First-principles data

When Bi3O4Cl in No. 15 is calculated with DFT (PBE), the V/N is 19.9 Å3/atom. When it is measured, the volume is 18.66 Å³/atom (293 K, diffraction).
We ran B3LYP on ilmenite cobalt(II) titanate (remark: in its own antiferromagnetic order) and found that its magnetic moment per atom is 0.00 μB/atom.
When rock-salt rubidium bromide is calculated with HSE06 hybrid DFT, the computed smallest valence-to-conduction band separation at the same k-point is 5.38 eV. Measurements on it find an optical gap of 6.6 eV (lowest absorption peak).
We ran HSE06 hybrid DFT on KZn4(BO3)3 in No. 13 and found that its E_form is -2.06 eV per atom.
We ran DFT (PBE) on Bi4O3(BO3)2 in No. 14 and found that its static dielectric constant ε0 is 53.5.
When Cs2Cd3Te4 in No. 72 is calculated with HSE06 hybrid DFT, the E_form is -0.86 eV per atom.
We ran OFR2 on copper(I) nitride in No. 221 (remark: the highest polar mode's) and found that its TO(Γ) frequency is 664 cm-1.
We ran r2SCAN meta-GGA on gamma-copper(I) bromide in No. 216 and found that its V/N is 22.6 Å3/atom. When CuBr (F-43m) is measured, the volume is 23.09 Å³/atom (diffraction).
When α-gallium fluoride is calculated with DFT-LDA, the lattice constant a is 4.818 Å and the lattice parameter c is 12.995 Å. In the lab, GaF3 (R-3c) shows a = 5.012, c = 12.99 Å (293 K, diffraction).
We ran B3LYP on B1 potassium bromide and found that its V/N is 38.3 Å3/atom. Experimentally, it has a volume of 35.94 Å³/atom (diffraction).
We ran revPBE+D3 on orthorhombic CaZrO3 in Pnma and found that its orientation-averaged shear modulus G is 88.6 GPa, its E_iso is 223 GPa, its orientation-averaged Poisson's ratio is 0.257, its elastic modulus C11 is 294 GPa, its elastic modulus C12 is 84.8 GPa and its elastic modulus C13 is 111 GPa. Experiment gives it a Young's modulus of 180 GPa (ceramic).
When zirconium silicon sulfide in No. 129 is calculated with HSEsol, the incompressibility is 150 GPa. Experiment gives it a bulk modulus of 141 GPa (tetragonal PbFCl-type, high-pressure synchrotron XRD).